Simulation summary

Compound	Symmetry	System	Functional	Remark	Result	lab value
S$_{3}$Se$_{2}$Te$_{2}$Zn$_{7}$	No. 44	-	GGA-PBE	-	theoretical density 4.871 g cm⁻³; average nearest-neighbour interatomic distance 2.431 Å; a-axis lattice constant 4.060 Å; lattice constant b 28.47 Å; lattice parameter c 5.703 Å; average distance from the Zn site to its 4 nearest neighbors 2.487 Å	-
wurtzite indium nitride	-	-	PW91	-	min. optical phonon freq. at Γ (imag. as negative) 83.46 cm-1	-
Hf$_{2}$LaZr	No. 25	-	GGA-PBEsol	-	theoretical density 10.06 g cm⁻³; average nearest-neighbour interatomic distance 3.095 Å; a-axis lattice constant 3.177 Å; lattice constant b 5.266 Å; lattice parameter c 5.793 Å; average distance from the La site to its 12 nearest neighbors 3.282 Å	-
alpha-H$_{2}$LiN	-	-	PBEsol+SOC	-	orientationally averaged effective hole mass (harmonic average) 3.914 m0	-
VSn3S7Se	P3m1	-	LDA	-	DOS within ~0.4 eV of E$_{F}$ 0.305 states/eV per atom; spin polarization P close to the Fermi level 68.33 %; largest atomic spin magnetic moment 1.499 μB	-
In$_{2}$SSe	No. 160	-	PBE+D3(BJ)	-	a-axis lattice constant 3.960 Å; lattice parameter c 24.54 Å; theoretical density 5.094 g cm⁻³; average nearest-neighbour interatomic distance 2.598 Å	-
BaMn$_{2}$O$_{8}$V$_{2}$	No. 148	-	r²SCAN	-	largest atomic spin magnetic moment 4.440 μB	-
Zr3HfO8	P-4m2	-	GGA-PBEsol	-	calculated band-gap energy 4.1 eV	-
monoclinic hafnia	No. 14	(001) biaxial strain, ε = -2.4%	GGA-PBEsol	doubtful	orientationally averaged effective hole mass (harmonic average) 3.485 m0; energy relative to the unstrained structure 18.79 meV/atom	-
lanthanum niobate	No. 115	-	GGA-PBE	-	average volume per atom 13 Å³ per atom	LaNbO4 (C2/c): volume 13.95 Å³/atom (diffraction)
CaO$_{2}$TeTi	No. 123	-	GGA-PBE	doubtful	orientationally averaged effective hole mass (harmonic average) 1.646 m0	-
β-silicon nitride	No. 176	(0001) biaxial strain, ε = +1.5%	GFN1-xTB (tight binding)	-	energy relative to the unstrained structure 6.435 meV/atom; avg. in-plane stress (+ = tension) 5.970 GPa	-
Pt$_{3}$Se$_{4}$Te$_{2}$	No. 12	pressurized to 1.5 GPa	GGA-PBEsol	doubtful	DOS within ~0.2 eV of E$_{F}$ 0.314 states/eV per atom	-
VSeTe	P-3m1	-	r2SCAN+rVV10	doubtful: it includes the strain energy of another functional's geometry	ΔH$_{f}$ -0.6 eV/atom	-
AlAsFeMn	No. 4	uniaxial [100] strain of +2%	LAK	-	calculated band-gap energy 0.0 eV	-
NbW	No. 65	uniaxial [010] strain of -1.5%	PET-OMat-S (machine-learned potential)	-	min. optical phonon freq. at Γ (imag. as negative) 147.1 cm-1	-
Hf$_{2}$NbSi$_{4}$Ti	No. 47	+2.4% shear deformation between [010] and [001]	GGA-PBE	-	DOS within ~0.2 eV of E$_{F}$ 0.519 states/eV per atom	-
Cd$_{4}$SSe$_{2}$Te	No. 8	uniaxial strain ∥ [010]: -3%, transverse dimensions constant	GGA-PBE	doubtful	energy relative to the unstrained structure 6.522 meV/atom	-
GeN$_{4}$Si$_{2}$	No. 9	(001) in-plane biaxial strain of +2%, no out-of-plane cell relaxation	GFN1-xTB (tight binding)	-	average electron effective mass 0.62 m0	-
SeTeTi	No. 187	-	rev-vdW-DF2	-	a-axis lattice constant 3.582 Å; lattice parameter c 13.17 Å; theoretical density 5.772 g cm⁻³; average nearest-neighbour interatomic distance 2.686 Å	SeTeTi (CdI2 type, P-3m1): density 5.79 g/cm³ (X-ray diffraction)
HfS$_{4}$V	No. 7	-	r²SCAN	-	total magnetic moment per atom 0.2 Bohr magnetons per atom	-
SiSn	No. 51	(100) biaxial strain, ε = -3.6%	PET-MAD-S 1.6 (machine-learned potential)	-	average volume per atom 26 Å³ per atom	-
AlAs$_{2}$In$_{2}$Sb	No. 119	(001) biaxial strain, ε = -3%	PBE0	-	calculated E$_{g}$ (direct) 1.037 eV	-
Ti3PtSi4	Pm	+1.5% biaxial strain in the (001) plane	GGA-PBE	-	calculated band-gap energy 0.0 eV	-